First-principles data

Within DFT (LDA), the (010) surface of Ni2GeSi (Pmn21) (16.0 Å film) is found to have a work function Φ of 4.91 eV.

Within PBE+D3(BJ), ordered HfSe1.5Te0.5 (Cm, no. 8) (remark: doubtful) is found to have a D(E) averaged from about 0.2 eV below to about 0.2 eV above EF of 0.109 states/eV per atom.

6H-ZnS(10-10) (P6_3mc, no. 186) (d_slab = 11.1 Å) was studied in DFT-PBE, where its average distance from each atom to its closest neighbor equals 2.269 Å, its film thickness t from the outermost nuclear positions equals 10.51 Å and its minimum interatomic distance equals 2.104 Å.

CdCoTe2(11-20) (R3m, no. 160) (d_slab = 6.4 Å) was studied in DFT-PBE (remark: not the ground state), where its work function Φ equals 4.91 eV.

HfVTi2Si8 (Cm) was studied in DFT-PBEsol, where its D(E) averaged from about 0.4 eV below to about 0.4 eV above EF equals 0.389 states/eV per atom and its energy of mixing ΔE_mix (reference states: HfTiSi4 and VTiSi4, both in space group C2/m) equals 9.425 meV atom⁻¹.

Within DFT-PBE, a Sb_{Ge} center (site 7 of 11) in Ge11Si (P1, no. 1) (substituted fraction x = 1/22) is found to have an a-axis lattice constant of 4.121 Å, a lattice constant b of 7.099 Å, a c of 10.79 Å, an average bond length at the dopant site (4 nearest neighbors) of 2.673 Å and a ΔV/V (per-atom volumes) of 3.316 %.

Within DFT-PBEsol, TiAl3-type VPt3(100) (d_slab = 7.7 Å) is found to have an average distance from each atom to its closest neighbor of 2.610 Å, a film thickness t from the outermost nuclear positions of 5.784 Å and a minimum interatomic distance of 2.580 Å.

Within DFT (LDA), ordered CdSe0.5Te0.5(11-20) (P3m1, no. 156) (d_slab = 8.8 Å) is found to have an ionization energy of 5.72 eV.

Within SevenNet-0 (machine-learned potential), L10 MnGa(110) (P4/mmm, no. 123) (d_slab = 7.5 Å) is found to have a surface energy γ of 1.33 J/m2.

In experiments on InGaO3 (P63/mmc), the volume is 11.42 Å³/atom (diffraction). Within DFT-PBE, InGaO3 (R32, no. 155) is found to have a cell volume per atom of 11.6 Å^3/atom.

Within DFT-PBEsol, YCu2Ge2(100) (I4/mmm, no. 139) (d_slab = 4.0 Å) is found to have an average distance from each atom to its closest neighbor of 2.508 Å, a film thickness t from the outermost nuclear positions of 2.526 Å and a minimum interatomic distance of 2.401 Å.

A Bi_{Mo} center (site 1 of 2) in VMo2NbO8 (Pmmm, no. 47) (dopant: Bi, 25%) was studied in DFT-PBEsol (remark: doubtful), where its ΔV/V (per-atom volumes) equals 6.479 %.

A neutral Zn vacancy (site 4 of 6) in Zn2SSe (P3m1) (48-atom cell, from the pure elements) was studied in DFT-PBEsol (remark: doubtful), where its formation energy equals 3.52 eV.

Within DFT-PBEsol, the (11-20) surface of KTiPBr (R3m) (7.5 Å film) (remark: doubtful: the cells may differ in a second way, such as a distortion that only some of them made, so their differences needn't come from the stated change) is found to have an average distance from each atom to its closest neighbor of 2.669 Å, a film thickness t from the outermost nuclear positions of 7.648 Å and a minimum interatomic distance of 2.368 Å.

CuP2(001) (P2_1/c, no. 14) (d_slab = 13.9 Å) was studied in PBE+D3(BJ), where its ionization energy equals 5.33 eV.

Within DFT-PBE, In3P2As(11-20) (P3m1, no. 156) (d_slab = 8.5 Å) is found to have a surface energy γ of 0.52 J/m2.

Within DFT-PBE, GaSc4Al2N7 (I4mm, no. 107) is found to have an a-axis lattice constant of 3.129 Å and a c of 30.18 Å.

Within DFT (LDA), a 2D form of TaMoSe4 is found to have a work function Φ of 5.67 eV.

HfTaRu2O8 (C2/m, no. 12) was studied in DFT-r2SCAN, where its net magnetization equals 0.25 μB per atom.

Y4P2Se2S (P-42m) was studied in PET-MAD-S 1.6 (machine-learned potential), where its GH equals 9.69 GPa, its E_VRH equals 27.31 GPa, its highest Γ-point phonon frequency of the simulation cell equals 365.1 cm⁻¹, its energy of mixing ΔE_mix (reference states: Y4P2Se3 and Y4P2S3, both in space group P-43m) equals -1.828 meV atom⁻¹, its Poisson's ratio (Voigt–Reuss–Hill average) equals 0.409 and its polycrystalline longitudinal sound velocity equals 4.184 km s⁻¹.

Within DFT-HSE06, a neutral As-on-Ge antisite (site 1 of 2) in a sheet of GeAsSe (24-atom cell) (remark: doubtful) is found to have a total spin magnetic moment of the cell of 1 μ_B.

A film, in (010) orientation, of TiGeSi (slab thickness of about 9 Å, surface indexed in the ordered cell) was studied in DFT-PBE, where its D(E) averaged from about 0.2 eV below to about 0.2 eV above EF equals 0.859 states/eV per atom.

A Ru_{Ti}⁰ center in B2 TiRu (Ti-rich limit, 32-atom supercell) was studied in PET-MAD-S 1.6 (machine-learned potential), where its formation energy equals 4.22 eV.

In the lab, bulk Ta2O5 (Amm2) shows a band gap of 4.0 eV (powder, diffuse reflectance). Within DFT-r2SCAN, Ta2O5(010) (Cmmm, no. 65) (d_slab = 19.4 Å) is found to have a calculated energy gap of 1.37 eV.